Co$_{4}$WMo (F-43m) | r2SCAN (remark: doubtful: it includes the strain energy of another functional's geometry) | ΔH$_{f}$ 0.1 eV atom⁻¹
gallium(III) phosphide (R-3m) | r2SCAN | ΔH$_{f}$ -0.4 eV atom⁻¹; vs observed: GaP (zincblende, F-43m): formation enthalpy = -102.5 kJ/mol (300 K)
AlGa$_{2}$InO$_{6}$ (Cm) | SevenNet-0 (machine-learned potential) | ΔH$_{f}$ -2.1 eV atom⁻¹
InTaS$_{2}$ (P6$_{3}$/mmc) | TPSS (remark: doubtful: it includes the strain energy of another functional's geometry) | ΔH$_{f}$ -0.9 eV atom⁻¹
CoBe$_{5}$O$_{6}$ (Cm) | r2SCAN (remark: not the ground state; doubtful: it includes the strain energy of another functional's geometry) | ΔH$_{f}$ -2.6 eV atom⁻¹
BVCGe (R3m) | LDA | ΔH$_{f}$ 0.2 eV atom⁻¹
BiLiTeO$_{6}$ (Imma) | r2SCAN+D3(BJ)-ATM | ΔH$_{f}$ -1.1 eV atom⁻¹
Ti$_{3}$YBa$_{2}$O$_{8}$ (P4/mmm) | PW91 | ΔH$_{f}$ -3.2 eV atom⁻¹
strontium hafnate (Cmcm) | LDA (remark: doubtful: it includes the strain energy of another functional's geometry) | ΔH$_{f}$ -3.7 eV atom⁻¹; vs observed: SrHfO3 (Pnma): formation enthalpy = -1784 kJ/mol (298 K, Kubaschewski's thermochemical tables)
Ru$_{2}$ScY$_{4}$Mg (R-3m) | LDA (remark: doubtful: it includes the strain energy of another functional's geometry) | ΔH$_{f}$ -0.1 eV atom⁻¹
InGaBi$_{2}$O$_{6}$ (P-6m2) | PBE | ΔH$_{f}$ -1.2 eV atom⁻¹
Al$_{4}$FeHgO$_{8}$ (F-43m) | PBE (remark: doubtful: it includes the strain energy of another functional's geometry) | ΔH$_{f}$ -2.4 eV atom⁻¹
Ni$_{21}$B$_{6}$Pb$_{2}$ (Fm-3m) | PBE | ΔH$_{f}$ -0.2 eV atom⁻¹
LaNbO4 (P-4m2) | optB86b-vdW (remark: doubtful: it includes the strain energy of another functional's geometry) | ΔH$_{f}$ -3.0 eV atom⁻¹
Pb$_{2}$CaPSb (P3m1) | PBEsol | ΔH$_{f}$ -0.4 eV atom⁻¹
ReTa (P4/nmm) | PBEsol (remark: doubtful: it includes the strain energy of another functional's geometry) | ΔH$_{f}$ -0.1 eV atom⁻¹